DFT results

Li$_2$HgSiSe$_4$ (Ama2)
functional: PET-OMAD-S (machine-learned potential)
ΔH$_f$: -0.7 eV per atom

C$_{18}$H$_8$N$_4$Te$_2$ (C2/m)
functional: rVV10
D(E) averaged from about 0.4 eV below to about 0.4 eV above E$_F$: 0.155 states/eV per atom

SrNi2Sb2 (I4/mmm)
functional: BEEF-vdW
ΔH$_f$: -0.5 eV per atom

Cs$_2$PbHgCl$_6$ (Fm$\bar{3}$m)
functional: HSE
ΔH$_f$: -1.4 eV per atom

Cu$_2$CdO$_4$ (I4$_1$/a)
functional: MACE-MPA-0 (machine-learned potential)
remark: without LO-TO splitting
top zone-centre optical mode: 554 cm⁻¹

Fe3CoPdMn (P3m1), at 10 GPa
functional: GGA-PBEsol
calculated bandgap energy: 0.0 eV

Ge$_{10}$SiC (Cm)
functional: GFN1-xTB (tight binding)
volume per atom: 22 Å³ per atom

wolframite NiWO$_4$, (010)-plane biaxial strain: -2%
functional: r²SCAN
a-axis lattice constant: 4.494 Å
b: 5.773 Å
c-axis lattice parameter: 4.821 Å
theoretical density: 8.138 g/cc
mean nearest-neighbor separation: 1.869 Å
shortest bond length from O to its first coordination sphere: 1.807 Å
experiment: NiWO4 (monoclinic wolframite, P2/c): a = 4.599, b = 5.664 Å (300 K, powder XRD, on the paper's own axes)

cotunnite HfO2 (Pnma), -1% uniaxial strain along [010]
functional: GW (G0W0 from HSE06)
calculated bandgap energy: 5.1 eV
experiment: unstrained HfO2 (phase not stated): band gap 5.78 eV

W3S2Se2Te2 (P3m1), at 1.5 GPa
functional: r2SCAN+D3(BJ)
hole eff. mass (directional harmonic avg.): 0.885 m_0

C$_{18}$H$_{14}$O$_2$Se$_2$ (P$\bar{1}$)
functional: rVV10
remark: doubtful
hole eff. mass (directional harmonic avg.): 1.477 m_0

HfPd$_8$ (I4/mmm), +2% [001] uniaxial strain
functional: PBEsol+DMFT
largest lasting magnetic moment of any d shell in the paramagnetic regime: 0.042 μB
max. instantaneous d moment: 0.700 μB
QP mass enhancement: 1.079

C$_{10}$H$_4$N$_2$S$_2$ (P2$_1$/c), (010)-plane biaxial strain: +1%
functional: rVV10
hole eff. mass (directional harmonic avg.): 2.729 m_0

LaYAl$_2$O$_6$ (Imm2)
functional: GGA-PBEsol
volume per atom: 11 Å³ per atom

LaYSbBi (R3m), +2% [11$\bar{2}$0] uniaxial strain
functional: HSE
D(E) averaged from about 0.2 eV below to about 0.2 eV above E$_F$: 0.095 states/eV per atom
total energy per atom referenced to zero strain: 2.927 meV/atom
uniaxial normal stress (compression negative): 1.413 GPa

Sc$_4$BiTeSeS (P2/m)
functional: PET-OMAD-S (machine-learned potential)
compression modulus: 73 GPa